DFT results

MgCd2SnO4 in Amm2, +2% uniaxial strain along [010], other dimensions held by PBE+D3(BJ) → theoretical band-gap energy 0.75 eV
Sc2InN3 in P-3m1, #164 by PW91 → atomic volume 12.1 A^3/atom
iridium dioxide in Pa-3, #205, +2% biaxial strain in the (111) plane by PET-OMat-S (machine-learned potential) → atomic volume 10.3 A^3/atom; vs observed: unstrained IrO2 (P42/mnm): volume = 10.68 Å³/atom (diffraction)
ordered Al0.25Ga0.75P in P-43m, #215 by DFT (PBEsol) → electron band mass 0.31 m0
cubic barium fluoride by SevenNet-0 (machine-learned potential) → atomic volume 20.6 A^3/atom; vs observed: volume = 19.86 Å³/atom (diffraction)
KScSTe in R3m, #160 by PET-OMat-S (machine-learned potential) → elastic constant C44 23.19 GPa
BiAlO3 in R3m, #160, at 5 GPa by HSE06@PBE → theoretical band-gap energy 3.88 eV
antimony(III) telluride, 2D sheet by SCAN → theoretical band-gap energy 0.78 eV
Ge2Si in Imm2, at 2 GPa by DFT-LDA → direction-averaged hole mass m_h (harmonic mean) 0.142 m0
Mn3Fe4Co in C2/m, #12, -2% uniaxial strain along [100] by DFT (PBEsol) → density of electronic states g(E) within roughly 0.2 eV on either side of the Fermi level 0.993 states/eV per atom, DOS spin polarization near E_F 46.91 %, largest local magnetic moment (spin contribution) 2.368 μB, strain energy per atom 4.195 meV/atom, uniaxial normal stress (compression negative) -5.905 GPa
ordered Sn0.125Ge0.125Si0.75 in P-42m, #111, +2.25% uniaxial strain along [110] by PET-OMat-S (machine-learned potential) (remark: without LO-TO splitting) → maximum zone-center phonon frequency (no LO-TO splitting) 460 1/cm
SrSc2ZrO6 in R32, #155 by WC (remark: doubtful: it includes the strain energy of another functional's geometry) → ΔE_f -3.51 eV/atom
Zr3CN in R3c, #161 by DFT-LDA → density of electronic states g(E) within roughly 0.2 eV on either side of the Fermi level 0.781 states/eV per atom
tetragonal PbTiO3 in P4mm, +3.6% biaxial strain in the (100) plane, other dimensions held by PET-MAD-S 1.6 (machine-learned potential) → strain energy per atom 17.00 meV/atom, average in-plane stress (tensile positive) 5.221 GPa
NbTiAl10 in P312, #149 by PET-OMat-S (machine-learned potential) → elastic constant C44 79.25 GPa
CaPbHf2O6 in Pmm2, #25 by DFT (PBEsol) → atomic volume 14.0 A^3/atom